Simulation summary

Crystal, Symmetry, System, Theory, Remark, Result, experiment
Ta3N5, Cmcm, -1.5% uniaxial strain along [100], r²SCAN, -, lattice parameter a 3.822 Å; lattice parameter b 10.34 Å; unit cell dimension c 10.36 Å; volumetric mass density 9.945 g cm⁻³; average nearest-neighbour interatomic distance 1.992 Å; minimum distance from N to its nearest neighbors 1.953 Å, "Ta3N5 (Cmcm): a = 3.886, b = 10.212, c = 10.262 Å (diffraction, on the paper's own axes); unstrained Ta3N5 (Cmcm): density 9.85 g/cm³"
PtNi7, Cmmm, +2.4% biaxial strain in the (001) plane, GGA-PBEsol, -, mean atomic volume 11.2 Å³ per atom, -
rhombohedral ZnMn2TiO6, R3, (0001) in-plane biaxial strain of +1.5%, HSE, -, computed electronic band gap 2.61 eV, -
chalcopyrite zinc silicon diphosphide, -, (110) in-plane biaxial strain of -1.6%, GGA-PBEsol, -, orientationally averaged effective hole mass (harmonic average) 0.267 mₑ; strain energy 5.965 meV atom⁻¹; direction-averaged in-plane stress σ_ip (positive for tension) -3.232 GPa, "unstrained ZnSiP2 (I-42d): hole mass 0.4 m_e (300 K, Hall effect)"
monoclinic C10H10Fe, P21/c, -, HSE06+D3(BJ), -, computed lowest direct band-gap energy E_dir 4.866 eV, -
tetragonal TaNbSe, P4mm, "P4mm-type order, 54% pairs of dissimilar atoms", LDA, -, DOS within ~0.4 eV of E_F 0.608 states/eV per atom, -
orthorhombic TaRuCoCu, Pmmm, -, GGA-PBEsol, -, bulk modulus 251 GPa, -
tetragonal Fe4RhPd3, P4/mmm, -, PET-OMat-S (machine-learned potential), -, formation energy per atom -0.05 eV/atom, -
tetragonal Sr3TiFe2O9, P4/mmm, uniaxial strain ∥ [110]: +0.8%, PET-OMat-S (machine-learned potential), -, mean atomic volume 12.1 Å³ per atom, -
monoclinic ordered MoTe1.25S0.75, Cm, sheared by +1.5% between the [001] and [010] axes, DD-r2SCANH, -, computed lowest direct band-gap energy E_dir 1.322 eV, -
Ti2Ta2SSe7, P3m1, -, r2SCAN+D3(BJ), -, formation energy per atom -1.15 eV/atom, -
tetragonal FePt3, I4/mmm, (001) in-plane biaxial strain of +0.75%, LDA, -, DOS within ~0.2 eV of E_F 1.157 states/eV per atom; average band velocity magnitude at E_F 2.783 10⁵ m/s; spin polarization around the Fermi energy -6.20 %; largest local magnetic moment (spin contribution) 2.998 μ_B; magnetocrystalline anisotropy K per atom (K > 0 for an easy axis) -0.275 meV atom⁻¹; magnetocrystalline anisotropy energy density (positive for an easy axis) -3.127 MJ/m³, "FePt3 (chemically disordered, Fm-3m): magnetic anisotropy constant 0.006 MJ/m³ (film, uniaxial Ku, disordered by ion irradiation); unstrained FePt3 (Cu3Au type, Pm-3m): ordered moment 3.3 μB (for Fe, 0 K, saturation moment)"
BaSrCl4, P4/mmm, +1.6% biaxial strain in the (110) plane, PBE0, -, computed lowest direct band-gap energy E_dir 7.124 eV, -
trigonal Nb2W3Mo4, P-3m1, -, HISS, -, computed electronic band gap 0.00 eV, -
tetragonal NiAgBi4, P4/mmm, -, MN15-L, -, DOS within ~0.2 eV of E_F 0.393 states/eV per atom, -
orthorhombic WCrOs, Imma, -, r²SCAN, -, mean atomic volume 14.0 Å³ per atom, -
tetragonal HgCoC4N4Se4, I-4, (001) in-plane biaxial strain of -0.8%, r²SCAN, doubtful: it relaxed to a cell whose proportions differ from the given one's by over 8%, mean atomic volume 22.1 Å³ per atom, "unstrained HgCoC4N4Se4 (I-4): volume 21.00 Å³/atom (213 K, diffraction)"
V2OF5, C2, -, GGA-PBEsol, -, DOS within ~0.2 eV of E_F 0.546 states/eV per atom; spin polarization around the Fermi energy 100 %, -
cassiterite (tin(IV) oxide), -, -, HSE, -, computed lowest direct band-gap energy E_dir 2.899 eV; orientationally averaged effective hole mass (harmonic average) 1.393 mₑ, band gap 3.6 eV (bulk)
orthorhombic BaPb3O4, Cmmm, -, r²SCAN, -, computed lowest direct band-gap energy E_dir 0.570 eV, -
orthorhombic Al3N2P, Cmc21, -, PET-OMAD-S (machine-learned potential), without LO-TO splitting, highest optical phonon frequency at Γ 673 cm^-1, -
NaLaNb2O6, P4/mmm, -, GGA-PBEsol, -, mean atomic volume 12.7 Å³ per atom, -
orthorhombic GeCPb6, Cmm2, -, LAK, -, computed electronic band gap 0.00 eV, -
In4BiSe3, I4/mmm, -, OFR2, -, DOS within ~0.2 eV of E_F 0.381 states/eV per atom, -